First-principles data

VSnSe$_2$S$_2$ (P3m1, No. 156), -4.5% uniaxial deformation along [1-100] by r2SCAN+rVV10 -> electronic DOS in a window of about ±0.2 eV centered on the Fermi energy 0.213 states/eV per atom, spin polarization near the Fermi level 58.27 %, highest spin magnetic moment among all atomic sites 1.394 μB
Si (P63/mmc) by LDA -> electronic DOS in a window of about ±0.2 eV centered on the Fermi energy 0.401 states/eV per atom
CeZr (R-3m, No. 166), (0001) in-plane biaxial strain of +1% by PBEsol -> cell volume per atom 24.2 A^3/atom
1T-Li$_2$MnO$_2$, +0.5% uniaxial deformation along [0001] by PBEsol -> magnetic moment 1.00 Bohr magnetons per atom
CdBe$_3$S$_4$ (P3m1, No. 156) by PBE -> theoretical density 3.275 g/cm3, avg. NN distance r$_{NN}$ 2.148 Å, lattice parameter a 3.592 Å, lattice constant c 12.15 Å, average of the 4 shortest interatomic distances from the Be site 2.159 Å
Al$_2$S$_3$ (aluminum sulfide) (Cc, No. 9) by r2SCAN+rVV10 -> hole conductivity effective mass (directional harmonic mean) 1.418 m_e
LuMnPb$_4$ (P2/m, No. 10) by PBE -> cell volume per atom 27.5 A^3/atom
alpha-cristobalite silica (P4$_1$2$_1$2, No. 92) by BKS (force field) -> energy relative to the C2 phase -163.6 meV/atom
W3MoSe8 (P-6m2), -0.75% uniaxial strain along [1-100] by rev-vdW-DF2 -> cell volume per atom 20.5 A^3/atom
MnGeS$_2$ (C2/m, No. 12), (001) in-plane biaxial strain of -1.5% by PBE -> cell volume per atom 18.3 A^3/atom
Cd2Hg2S3Se (P3m1) by Stillinger-Weber (force field) -> bulk modulus B 62 GPa
Zr$_2$V$_3$Ni (R-3m, No. 166) by MACE-MPA-0 (machine-learned potential) -> formation enthalpy -0.10 eV atom⁻¹
HfZr$_2$V$_2$N$_5$ (R-3m, No. 166) by PBEsol -> cell volume per atom 10.4 A^3/atom
CuPt-ordered GaInSb2 (R3m) by PBEsol -> total-energy difference E − E(ordered P-4m2) 6.074 meV/atom
InAl (R-3m, No. 166), external pressure of 4 GPa by PBEsol -> electronic DOS in a window of about ±0.2 eV centered on the Fermi energy 0.418 states/eV per atom, ⟨v$_F$⟩ 13.93 10⁵ m/s
HfTi$_2$W$_3$N$_6$ (P3m1, No. 156), (0001) in-plane biaxial strain of +2%, no out-of-plane cell relaxation by PBEsol -> electronic DOS in a window of about ±0.4 eV centered on the Fermi energy 0.399 states/eV per atom, ΔE vs. the undeformed cell 17.76 meV/atom, average in-plane normal stress (+ tensile, − compressive) 13.78 GPa
zinc-blende tin carbide by HSE06@PBE -> computed bandgap energy 1.55 eV
MgHgZnO3 (P3m1) by revPBE (remark: without LO-TO splitting) -> highest Γ-point phonon frequency 567 cm^-1
alpha-vanadium pentoxide by LDA (remark: doubtful: it relaxed to a cell whose proportions differ from the given one's by over 8%) -> cell volume per atom 11.7 A^3/atom; vs observed: volume = 12.80 Å³/atom (292 K, diffraction)
NbTi3O8 (C222), -0.5% biaxial strain in the (001) plane by MACE-MPA-0 (machine-learned potential) -> cell volume per atom 12.3 A^3/atom
MoTa2 (P-3m1) by PET-OMat-S (machine-learned potential) -> min. optical phonon freq. at Γ (imag. as negative) 123.7 cm^-1
rock-salt lead sulfide, -0.75% uniaxial deformation along [001] by LDA (remark: without LO-TO splitting) -> highest Γ-point phonon frequency 98 cm^-1; vs observed: unstrained PbS (Fm-3m): highest zone-centre phonon = 65 cm⁻¹ (at 300 K)
LuCr$_6$Ge$_6$ (P6/mmm, No. 191) by PBE -> highest spin magnetic moment among all atomic sites 0.000 μB
Sr$_2$HfZrO$_6$ (Amm2, No. 38) by MACE-MPA-0 (machine-learned potential) -> min. optical phonon freq. at Γ (imag. as negative) 18.74 cm^-1
CrGeTe2 (Pnnm), +0.8% biaxial strain in the (001) plane by PBE -> cell volume per atom 25.7 A^3/atom
Co$_2$ZrSnH$_6$ (Amm2, No. 38), (001) in-plane biaxial strain of +1.6% by PBEsol -> lattice parameter a 4.566 Å, b 3.445 Å, lattice constant c 10.91 Å, theoretical density 6.458 g/cm3, avg. NN distance r$_{NN}$ 1.727 Å, shortest H nearest-neighbour distance 1.544 Å
CdZnPbGeO$_6$ (R3, No. 146) by PBE (remark: doubtful) -> hole conductivity effective mass (directional harmonic mean) 2.287 m_e
double perovskite Ba$_2$YBiO$_6$ (Fm-3m, No. 225) by PBE -> min. optical phonon freq. at Γ (imag. as negative) -118.0 cm^-1, ⟨ε$_∞$⟩ 4.792, static refractive index n(0) averaged over directions 2.189, birefringence (n$_e$ − n$_o$) 0.000
Be$_2$Ge (Fm-3m, No. 225) by r²SCAN (remark: without LO-TO splitting) -> highest Γ-point phonon frequency 376 cm^-1
Cd2SeTe (R3m) by SevenNet-0 (machine-learned potential) -> cell volume per atom 33.1 A^3/atom
LiBiWO$_6$ (Imma, No. 74), with the lattice vectors of LiSbWO$_6$ by HSE06@PBE -> computed bandgap energy 3.17 eV
GaAlN$_2$ (Pmn2$_1$, No. 31), +2.4% uniaxial deformation along [100] by GLLB-SC -> hole conductivity effective mass (directional harmonic mean) 0.678 m_e